Computed values

layered hexagonal (held flat) AlN with Y on 16.7% of the cation sites, clamped to the wurtzite phase's (0001) plane at +1% biaxial strain, one quasi-random Al40Y8N48 cell / HSE06 on r2SCAN+rVV10 geometries (remark: this method missed its lab check) / calculated energy band gap (counting any defect levels) 3.20 eV
monoclinic (P21/c) Hf0.5Zr0.5O2 with Gd on 6.25% of the cation sites, Ge on 3.12% of the cation sites and compensating vacancies on 1.56% of the O sites, stress-free, one quasi-random Zr15Hf14Gd2GeO63 cell / HSE06 on r2SCAN+rVV10 geometries (remark: not checked against measurements; 4f levels left out) / calculated energy band gap (counting any defect levels) 5.32 eV
Pca2₁ ZrO<sub>2</sub> with 3.12% Sr on cation sites, compensated by vacancies on 1.56% of O sites, zero stress, single Zr<sub>31</sub>SrO<sub>63</sub> SQS, homogeneous polarization switching via Pbcm, O ions crossing the cation planes / HSE06 on r2SCAN+rVV10 geometries / calculated energy band gap (at the transition state) 4.82 eV
4-formula-unit perovskite SrTiO<sub>3</sub> cell containing 2 Na in place of Sr and 1 vacant O site, lowest-energy config. found, stress = 0, SG Cm / HSE06 on r2SCAN+rVV10 geometries (remark: not checked against measurements) / calculated energy band gap 4.11 eV
monoclinic (P21/c) HfO2 with Gd on 6.25% of the cation sites, Ti on 3.12% of the cation sites and compensating vacancies on 1.56% of the O sites, stress-free, one quasi-random Hf29Gd2TiO63 cell / DFT-LDA (remark: not checked against measurements; 4f levels left out) / calculated energy band gap (counting any defect levels) 2.69 eV
polar orthorhombic HfO<sub>2</sub> (S.G. 29, Pca21), 1.56% O site vacancies, uncompensated, (111) epilayer, biaxial strain ε<sub>∥</sub> = 0%, cell contents Hf<sub>32</sub>O<sub>63</sub> / HSE06 on r2SCAN+rVV10 geometries (remark: not checked against measurements) / calculated energy band gap (counting any defect levels) 2.76 eV
cobalt(II) bromide (CoBr<sub>2</sub>) in P-3m1 / r2SCAN+rVV10//rev-vdW-DF2 (remark: open d shells are described poorly without a U; on a k-mesh that can miss the band edges) / calculated energy band gap 1.52 eV; vs measured: CoBr2 (P-3m1): band gap 3.0 eV (film, 1 layer, scanning tunnelling spectroscopy)
polar orthorhombic (Pca21) ZrO2 with La on 6.25% of the cation sites and Ta on 6.25% of the cation sites, stress-free, one quasi-random Zr28La2Ta2O64 cell / HSE06 on r2SCAN+rVV10 geometries (remark: not checked against measurements) / calculated energy band gap (counting any defect levels) 5.22 eV
polar orthorhombic (Pca21) HfO2 with In on 12.5% of the cation sites and Nb on 12.5% of the cation sites, stress-free, one quasi-random Hf24In4Nb4O64 cell, uniform polarization reversal through the tetragonal structure / HSE06 on r2SCAN+rVV10 geometries (remark: the tetragonal structure is no minimum here, so the path may pass by others) / calculated energy band gap (at the transition state) 4.73 eV
monoclinic ZrO<sub>2</sub> (P21/c), epitaxial constraint: polar phase (011), biaxial strain -2%, orientation chosen by lowest energy for this phase / HSE06 on r2SCAN+rVV10 geometries (remark: not checked against measurements) / calculated energy band gap 5.51 eV
antipolar orthorhombic (Pbca) Hf0.5Zr0.5O2, clamped to the polar phase's (111) plane at -2% biaxial strain, in its own lowest orientation, one quasi-random Hf16Zr16O64 cell / HSE06 on r2SCAN+rVV10 geometries (remark: not checked against measurements) / calculated energy band gap 5.71 eV
(100)-oriented TiO<sub>2</sub>/HfO<sub>2</sub> superlattice in the rutile structure, alternating blocks of 1 and 3 cation layers, unstressed cell, SG P2 / GGA-PBEsol (remark: not checked against measurements) / calculated energy band gap 2.97 eV